DFT results

Crystal; Space group; Case; measured; Functional; Remark; Result
CuAlP2S6; R3, no. 146; -; -; r2SCAN+rVV10, for one domain at 0 K; -; abs(d33) 2.9 pC/N
half-Heusler LaPdBi; -; -; -; r2SCAN; -; κL along the highest-κ direction at 300 K (r2SCAN, BTE) 2.66 W/(m·K)
CdAl4As4S; R3m; -; -; r2SCAN; -; "ρ 3.94 g/cc; E_compound − E_competing phases -11 meV atom⁻¹; cohesive energy 3.66 eV per atom"
Ca3Cu4Si4; Immm; (100) surface; -; r2SCAN; -; γ_surf 1.00 J m-2
Cu2HfGa; P63/mmc, no. 194; (10-11)-oriented surface; -; r2SCAN; perhaps lowered by a distortion; γ_surf 2.04 J m-2
SrLaTa2O3N3; P1, no. 1; (1-11)-oriented surface; -; r2SCAN; -; γ_surf 1.51 J m-2
alpha-GaF3; -; -; formation enthalpy = -3.045 eV/atom; r2SCAN; -; enthalpy of formation -2.90 eV per atom
2H-SnS2; -; -; -; HSE06+D3; -; net magnetic moment μ 0.00 μB/atom
Sr4ZrN4; P-1, no. 2; -; -; Boltzmann equation in r2SCAN; -; "coherence fraction κC/(κP + κC) at 300 K from r2SCAN BTE calculations 12.86 %; κL,max/κL,min at 300 K (r2SCAN, BTE) 1.22; worst-direction phonon thermal conductivity kph at 300 K (Boltzmann transport, r2SCAN) 2.71 W/(m·K); average relative linewidth ⟨Γ/ω⟩ at 300 K from the r2SCAN phonon Boltzmann equation 3.02 %; mean κ_lat at T = 300 K obtained by solving the phonon Boltzmann equation with r2SCAN force constants 2.99 W/(m·K)"
chalcopyrite BeGeP2; -; -; -; r2SCANh; -; enthalpy of formation -0.35 eV per atom
SrCaTi2O6; Cmcm; (110) surface; -; r2SCAN; -; γ_surf 1.22 J m-2
CuAu-type CuGaTe2; -; temperature: 300; CuGaTe2 (I-42d): thermal conductivity = 5.5 W/(m K) (polycrystal, 97% dense, 300 K, absolute steady-state method); Boltzmann equation in r2SCAN; -; "mean phonon thermal conductivity at 300 K calculated with the r2SCAN functional 13.7 W/(m·K); worst-direction phonon thermal conductivity kph at 300 K (Boltzmann transport, r2SCAN) 11.96 W/(m·K); κL,max/κL,min at 300 K (r2SCAN, BTE) 1.22; average relative linewidth ⟨Γ/ω⟩ at 300 K from the r2SCAN phonon Boltzmann equation 0.97 %; coherence fraction κC/(κP + κC) at 300 K from r2SCAN BTE calculations 0.27 %"